Computed values

Crystal & Space group & Case & experiment & Method & Volume [Å³/atom] \\
\hline
Mn$_{3}$CoNi$_{4}$ & Cmmm, No. 65 & - & - & DFT-PBE & 11.9 \\
Co3Ni2Si10 & Immm & -1.5% biaxial strain in the (001) plane & - & SevenNet-l3i5 (machine-learned potential) & 12.8 \\
NaH$_{2}$N & P4$_{2}$/ncm, No. 138 & - & NaH2N (Fddd): volume = 11.79 Å³/atom (diffraction) & PBE+D3(BJ) & 9.2 \\
cubic perovskite YAlO$_{3}$ & - & - & YAlO3 (P63/mmc): volume = 12.34 Å³/atom (diffraction) & MS2 & 9.9 \\
Ge2ScGaTe5 & P3m1 & - & - & rev-vdW-DF2 & 28.0 \\
BiSeBr & Pnma & +1.6% uniaxial strain along [100] & - & PBE+D3(BJ) & 29.3 \\
GaPO$_{4}$ & I-4, No. 82 & - & GaPO4 (P3121): volume = 12.74 Å³/atom (293 K, diffraction) & PET-OMat-S (machine-learned potential) & 15.6 \\
HfTi$_{2}$SiO$_{8}$ & Pmmm, No. 47 & at 2.5 GPa & - & DFT-r2SCAN & 10.3 \\
Cd$_{2}$Hg$_{2}$S$_{3}$Te & P3m1, No. 156 & - & - & optB88-vdW & 28.7 \\
Na$_{2}$YS$_{2}$F & Cmmm, No. 65 & - & - & SevenNet-0 (machine-learned potential) & 21.9 \\
Zn$_{4}$S$_{3}$O & P-43m, No. 215 & - & - & SevenNet-l3i5 (machine-learned potential) & 18.0 \\
GeSiN$_{2}$O & Cm, No. 8 & -0.5% biaxial strain in the (001) plane & - & DFT-PBEsol & 12.7 \\
Ruddlesden-Popper Sr$_{2}$SnO$_{4}$ & I4/mmm, No. 139 & - & - & CHGNet 0.3.0 (machine-learned potential) & 15.4 \\
Ga$_{2}$ScAlO$_{6}$ & P1, No. 1 & +1% biaxial strain in the (100) plane & - & PET-OMAD-S+D3(BJ) (machine-learned potential) & 10.7 \\
wurtzite HgSe & P6$_{3}$mc, No. 186 & - & HgSe (F-43m): volume = 28.15 Å³/atom (diffraction) & revPBE+D3 & 29.3 \\
ordered ZnS$_{0.5}$Se$_{0.5}$ & P4/nmm, No. 129 & - & - & PET-MAD-S 1.6 (machine-learned potential) & 17.5 \\